- LaBiOSe$_2$ (space group P4/nmm), holes: HSE06 + SOC highest power factor normalised by the relaxation time at 300 K with a Seebeck coefficient of magnitude no less than 100 microvolts per K 15 ×10¹⁰ W/(m K² s), highest power factor normalised by the relaxation time at 600 K with a Seebeck coefficient of magnitude no less than 100 microvolts per K 25 ×10¹⁰ W/(m K² s)
- LiTaO2 (space group P63/mmc), holes: r²SCAN + SOC highest power factor normalised by the relaxation time at 600 K with a Seebeck coefficient of magnitude no less than 100 microvolts per K 11 ×10¹⁰ W/(m K² s)
- HgGa$_4$P$_4$Se (space group R3m): r2SCAN ΔE$_{hull}$ 29 meV per atom, E$_{coh}$ per atom 3.23 eV atom⁻¹, mass density 5.23 g/cm3, energy of formation including the spin-orbit interaction -0.451 eV atom⁻¹
- GaAlO3 (space group R32): r2SCAN √⟨u_c²⟩ of Ga at 298 K 0.060 Å, root-mean-square displacement of gallium perpendicular to the c axis at 298 K 0.055 Å, √⟨u_c²⟩ of Al at 298 K 0.058 Å, root-mean-square displacement of aluminum perpendicular to the c axis at 298 K 0.056 Å, √⟨u_c²⟩ of O at 298 K 0.064 Å, root-mean-square displacement of oxygen perpendicular to the c axis at 298 K 0.059 Å
- AgHg$_2$InS$_4$ (space group I$\bar{4}$2m): r²SCAN+rVV10 √⟨u_c²⟩ of S at 298 K 0.143 Å, root-mean-square displacement of sulfur perpendicular to the c axis at 298 K 0.142 Å
- RbCrV$_2$O$_7$ (space group P2/c), at 300 K: r²SCAN+U cubic-to-harmonic force ratio in percent at classical thermal displacements 14, % of heat-carrying phonon scattering from 4ph processes 10, coherence contribution to lattice thermal conductivity in percent 8
- SrAg$_2$GeSe$_2$S$_2$ (space group C2), holes: HSE06 + SOC Seebeck coefficient (1e+18 cm⁻³ doping, 600 K) 471 μV K⁻¹, Seebeck coefficient (1e+19 cm⁻³ doping, 600 K) 277 μV K⁻¹, Seebeck coefficient (1e+20 cm⁻³ doping, 600 K) 110 μV K⁻¹
- AgCrZrS$_4$ (space group Imma), at 300 K: r2SCAN 50% quantile of the κ$_L$-weighted phonon frequency distribution 39 1/cm, 90% quantile of the κ$_L$-weighted phonon frequency distribution 149 1/cm
- Ni$_2$Si(P$_2$O$_7$)$_2$ (space group C2/c): r²SCAN+U (remark: without LO-TO splitting) highest-frequency Γ mode without LO–TO splitting 1273 1/cm
- Cr3Si-type Nb$_3$Sb: r2SCAN (remark: without LO-TO splitting) highest-frequency Γ mode without LO–TO splitting 241 1/cm; vs experimental value: highest zone-centre phonon 264.6 cm⁻¹ (single crystal, 33 K, Raman scattering)
- melilite-type Ca$_2$ZnGe$_2$O$_7$, electrons: r²SCAN + SOC Seebeck coefficient (1e+18 cm⁻³ doping, 600 K) -472 μV K⁻¹, Seebeck coefficient (1e+19 cm⁻³ doping, 600 K) -277 μV K⁻¹, Seebeck coefficient (1e+20 cm⁻³ doping, 600 K) -109 μV K⁻¹
- AgCuHgSiSe$_4$ (space group I$\bar{4}$), electrons: HSE06 + SOC highest power factor normalised by the relaxation time at 300 K with a Seebeck coefficient of magnitude no less than 100 microvolts per K 1.3 ×10¹⁰ W/(m K² s), highest power factor normalised by the relaxation time at 600 K with a Seebeck coefficient of magnitude no less than 100 microvolts per K 3.5 ×10¹⁰ W/(m K² s)
- Sr$_3$BiRhO$_6$ (space group R$\bar{3}$c): r2SCAN ε(0) 20.1
- tetragonal double perovskite Sr$_2$GaSbO$_6$, holes: r²SCAN + SOC Seebeck coefficient (1e+18 cm⁻³ doping, 300 K) 724 μV K⁻¹, Seebeck coefficient (1e+19 cm⁻³ doping, 300 K) 525 μV K⁻¹, Seebeck coefficient (1e+20 cm⁻³ doping, 300 K) 328 μV K⁻¹, Seebeck coefficient (1e+21 cm⁻³ doping, 300 K) 139 μV K⁻¹
- Zr2O(AsO4)2 (space group Cmce), at 600 K: r2SCAN frequency ω at which the normalized cumulative κ$_L$ of 100 nm grains reaches 50% 91 1/cm, frequency ω at which the normalized cumulative κ$_L$ of 100 nm grains reaches 90% 423 1/cm
- GaPO4 (space group C2221): r2SCAN formation energy per atom -2.31 eV atom⁻¹; vs experimental value: GaPO4 (trigonal, P3121): formation enthalpy -1413 kJ/mol
- YMoB4 (space group Pbam): HSE06 + SOC conductivity-to-relaxation-time ratio (undoped, a direction, 300 K) 0.00014 ×10¹⁸ per Ω m s, conductivity-to-relaxation-time ratio (undoped, a direction, 600 K) 0.072 ×10¹⁸ per Ω m s, conductivity-to-relaxation-time ratio (undoped, a direction, 900 K) 0.70 ×10¹⁸ per Ω m s, b-axis electrical conductivity per relaxation time σ/τ of the undoped material at 300 K 8.6e-05 ×10¹⁸ per Ω m s, b-axis electrical conductivity per relaxation time σ/τ of the undoped material at 600 K 0.045 ×10¹⁸ per Ω m s, b-axis electrical conductivity per relaxation time σ/τ of the undoped material at 900 K 0.45 ×10¹⁸ per Ω m s
- Sr2Cu3O4Br2 (space group I4/mmm), at 300 K: r2SCAN median mean free path (MFP) of heat-conducting phonons 9.8 nm, median group velocity v$_g$ of the heat carriers 2.1 km s⁻¹, median lifetime of heat-carrying phonons 5.1 ps
- Ag(BF$_4$)$_2$ (space group C2/m): r²SCAN+rVV10 and HSE06 frequency of the most intense IR-active phonon 1048 1/cm, integrated IR intensity (strongest peak) 1928 km/mol, IR intensity summed over all modes 5880 km/mol, wavenumber of the highest-lying longitudinal polar phonon 1272 1/cm
- Sn2P2S6 (space group P21/c), electrons: r²SCAN + SOC Seebeck coefficient (1e+18 cm⁻³ doping, 900 K) -633 μV K⁻¹, Seebeck coefficient (1e+19 cm⁻³ doping, 900 K) -435 μV K⁻¹, Seebeck coefficient (1e+20 cm⁻³ doping, 900 K) -240 μV K⁻¹, Seebeck coefficient (1e+21 cm⁻³ doping, 900 K) -78 μV K⁻¹
- Cu2In2TeS3 (space group C2): r2SCAN (remark: signs depend on the cell's orientation) piezo constant e34 -0.09 C/m², piezo constant e36 -0.06 C/m²
- BaVF$_7$ (space group P2$_1$/m): r2SCAN rms atomic displacement of barium per Cartesian direction at 0 K 0.039 Å, rms atomic displacement of vanadium per Cartesian direction at 0 K 0.041 Å, rms atomic displacement of fluorine per Cartesian direction at 0 K 0.071 Å
- RbSmP$_4$O$_{12}$ (space group C2/c), at 300 K: r2SCAN lattice heat conductivity 1.4 W m-1 K-1, lattice thermal conductivity κ$_{pure}$ of isotopically pure material 1.4 W m-1 K-1, polycrystalline lattice thermal conductivity (100 nm grain size) 1.2 W m-1 K-1, lattice thermal diffusivity α$_L$ 0.70 mm²/s, volumetric heat capacity at constant volume 1.95 MJ/(m³ K), heat-capacity-weighted anharmonic linewidth (% of frequency) 2.8
- Cd$_2$SeS (space group P3m1), electrons: r²SCAN + SOC Seebeck coefficient (1e+18 cm⁻³ doping, 300 K) -238 μV K⁻¹, Seebeck coefficient (1e+19 cm⁻³ doping, 300 K) -85 μV K⁻¹, Seebeck coefficient (1e+20 cm⁻³ doping, 300 K) -24 μV K⁻¹